compound  space group  system  measured  theory  remark  result
CdCo6In2Sc3  C2/m  -  -  OFR2  -  DOS near EF (about ±0.4 eV) 0.785 states/eV per atom
O8P2SrZr  C2/m  -  -  PBEsol  -  electron band mass 1.74 m_e
In2Ti2O7  C2/m  -  -  PBEsol  -  electron band mass 0.81 m_e
B2Ga  P6/mmm  -  -  LDA  -  DOS near EF (about ±0.4 eV) 0.158 states/eV per atom; highest Γ-point phonon frequency of the simulation cell 903.3 cm^-1
BeCdHgS3  P3m1  -  -  PET-OMat-S (machine-learned potential)  -  formation enthalpy -0.47 eV atom⁻¹
Bi2CaO6  P-31m  +1% (0001) biaxial strain  -  PBEsol  -  calculated energy gap 0.96 eV
gallium monoxide (GaO)  Immm  -  -  HSE06  -  volume per atom 13.5 Å³/atom
Hg3Mg4Se7  R3  -  -  PET-OMat-S (machine-learned potential)  -  B0 44 GPa
CaCuP  P6_3/mmc  -  -  HSE06  without LO-TO splitting  highest Γ-point phonon frequency 293 cm^-1
Sc6As2PSb3  C2/m  -  -  HSE06  -  volume per atom 22.4 Å³/atom
gamma-triphosphorus pentanitride  -  external pressure of 4 GPa  -  PBEsol  without LO-TO splitting  highest Γ-point phonon frequency 1165 cm^-1
Al5InSb6  C222  -  -  r²SCAN  without LO-TO splitting  highest Γ-point phonon frequency 334 cm^-1
ordered In0.75Al0.25As  P3m1  -  -  PBEsol  -  volume per atom 26.8 Å³/atom
L10 PtV  -  -  volume = 14.08 Å³/atom (diffraction)  PBEsol  -  volume per atom 13.8 Å³/atom
BrI2Rb3  P-3m1  -  -  SevenNet-l3i5 (machine-learned potential)  -  volume per atom 49.5 Å³/atom
rock-salt zinc oxide  -  -  ZnO (phase not stated): band gap = 3.44 eV (single crystal, 1.2 K, from exciton A series limit, exciton reflection spectra)  HSE06@PBE  -  calculated energy gap 2.72 eV
AsBGa3P3  Amm2  -  -  HSE06  -  calculated lowest direct bandgap 1.709 eV
Ca2ZnO3  P-3m1  -  -  rigid-ion Morse (force field)  -  B0 131 GPa
GaAl2N3  Cmc21  -  GaAl2N3 (alloy, P63mc): refractive index = 2.211 (film, along c, prism coupling at 632.8 nm)  G0W0+BSE  -  refractive index at 589 nm including excitonic effects 2.175
SnSi7  Cm  -0.8% biaxial strain in the (001) plane  -  PBEsol  -  lowest q = 0 optical phonon frequency ν_opt (minus sign if imaginary) 60.76 cm^-1
discandium carbide (Sc2C)  P-3m1  -  -  PET-OMat-S (machine-learned potential)  without LO-TO splitting  highest Γ-point phonon frequency 451 cm^-1
ordered ScTaSn0.75Ge0.25  I4mm  -  -  HSE12s+SOC  -  calculated energy gap 0.00 eV
YAgZn2  Fm-3m  -  -  HISS+SOC  -  DOS near EF (about ±0.2 eV) 0.315 states/eV per atom; average vF 7.443 10⁵ m/s
Co3PtSr2  R-3m  -  -  r²SCAN  -  ρ_calc 8.255 g/cc; nearest-neighbor distance averaged over all atoms 2.774 Å; a 5.161 Å; unit-cell edge length c 14.31 Å; average distance from the Co site to its 6 nearest neighbors 2.658 Å